Simulation summary

KAgAcScSe4 in P2/m by DD-r2SCANH → theoretical band gap Eg 2.52 eV
ordered Sr0.5Ca0.5O in I41/amd by rigid-ion Morse (force field) → average volume per atom 15.3 Å³ per atom
chalcopyrite CuGaS2 in I-42d, (001) in-plane biaxial strain of +0.75% by GLLB-SC → theoretical direct band gap 2.145 eV; vs expt.: unstrained CuGaS2 (chalcopyrite, I-42d): band gap = 2.4 eV (direct)
NaPt2S3 in R-3m by PBEsol (remark: without LO-TO splitting) → highest optical phonon frequency at Γ 356 cm^-1
ordered CdS0.6Te0.4 in I-4m2 by rMGGAC → theoretical direct band gap 1.620 eV
ScTiSnN in P-3m1 by HSE12+SOC → electronic density of states near the Fermi level (within about 0.2 eV) 0.301 states/eV per atom
Co5As in Cmmm by HSE06 (remark: doubtful: the cell isn't fully relaxed) → electronic density of states near the Fermi level (within about 0.2 eV) 0.282 states/eV per atom, spin polarization around the Fermi energy -17.67 %, maximum local spin moment 2.164 μB
Mg5ZnS2Te4 in Cm by PET-OMat-S+D3(BJ) (machine-learned potential) → average volume per atom 28.2 Å³ per atom
CsRb2At3 in P-3m1, -0.5% biaxial strain in the (0001) plane by HSE06 → theoretical direct band gap 3.940 eV
CaLaAuIn in F-43m by PBEsol (remark: without LO-TO splitting) → highest optical phonon frequency at Γ 167 cm^-1
CdZn2SSe2 in Imm2 by PBEsol → theoretical band gap Eg 0.97 eV
ordered Mg0.5Cd0.5GeP2 in I-4 by PET-OMAD-S (machine-learned potential) → average volume per atom 22.0 Å³ per atom
Mo3Mn in Cmmm by HSE03 → electronic density of states near the Fermi level (within about 0.2 eV) 0.532 states/eV per atom, spin polarization around the Fermi energy 12.17 %, maximum local spin moment 4.096 μB
AgZrPd2 in P4/mmm by HSE06 → electronic density of states near the Fermi level (within about 0.2 eV) 0.278 states/eV per atom, ⟨vF⟩ 6.981 10⁵ m/s
SbNS2Cl6 in Immm, at 2 GPa by HSE06+D3 → average volume per atom 23.8 Å³ per atom; vs expt.: SbNS2Cl6 (Immm) at ambient pressure: volume = 26.22 Å³/atom (diffraction)
CoPd3Si8 in Cmmm by SOGGA → ΔHf -0.42 eV atom⁻¹